Calculated properties

Formula	Space group	System	Functional	Computed band gap Eg [eV]	expt.
half-Heusler titanium cobalt antimonide	-	-	DFT-LDA	1.14	-
calcite-type magnesium carbonate	-	under biaxial strain of +1% in the (0001) plane	HSE06@PBE	7.20	-
potassium lanthanum sulfide	R-3m	-	B3LYP	4.02	KLaS2 (R-3m): band gap = 3.82 eV (doped, band edge in photoluminescence excitation)
LuPtSb	F-43m	on the lattice of LuNiSb	HSE03	0.89	-
zinc-blende ZnS	-	-1.6% [111] uniaxial strain	GW (G0W0@PBEsol)	3.33	unstrained ZnS (zincblende, F-43m): band gap = 3.7 eV (300 K)
half-Heusler LiMgP	F-43m	-	DFT (PBEsol)	1.40	optical gap = 2.43 eV (taken as a direct gap, at an unstated temperature)
InAlO3	R3m	under biaxial strain of +2.4% in the (0001) plane	r2SCAN meta-GGA	2.64	-
ScCuS2	P3m1	+0.8% [0001] uniaxial strain	DFT (PBEsol)	0.74	unstrained ScCuS2 (P3m1): band gap = 2.05 eV (powder, diffuse reflection spectroscopy)
rock-salt SrS	Fm-3m	-	DFT (PBE)	2.52	band gap = 4.1 eV
LiZn	Pmma	-	DFT (PBEsol)	0.00	-
B2 rhodium aluminide	Pm-3m	-	AM05	0.00	-
TiSiC2	P3m1	+1% [0001] uniaxial strain	HSE06 hybrid DFT	1.73	-